First-principles data

| Formula | Space group | Method | Bulk modulus [GPa] | experimental value |
|---|---|---|---|---|
| WMoN2 | P3m1 | GGA-PBEsol | 302 | - |
| MgZnSe$_{2}$ (magnesium zinc selenide) | P3m1 | GGA-PBEsol | 55 | - |
| In$_{2}$AsO$_{5}$ | P-1 | GGA-PBE | 74 | - |
| Al4AsP3 | P-43m | PBE+D3(BJ) | 84 | - |
| CsRbZrF$_{6}$ (cesium rubidium zirconium fluoride) | P3m1 | GGA-PBEsol | 23 | - |
| LaY$_{2}$BiSe$_{4}$ (lanthanum yttrium bismuth selenide) | P4/mmm | DFT-LDA | 78 | - |
| GaAl$_{4}$P$_{5}$ (gallium aluminum phosphide) | I-4 | GGA-PBE | 82 | - |
| SnSi (tin silicide) | Imm2 | GFN1-xTB (tight binding) | 62 | - |
| WNb3O8 | Pmmm | MACE-MPA-0 (machine-learned potential) | 201 | - |
| zinc-blende GaSb | - | PBE+D3(BJ) | 50 | bulk modulus 56.35 GPa (298 K, ultrasonic wave velocities) |
| Cu-Au-Sn compound Cu$_{5}$AuSn$_{2}$ | Amm2 | GGA-PBE | 102 | - |
| zinc-blende CdO | - | GGA-PBEsol | 105 | CdO (Fm-3m): bulk modulus 140 GPa |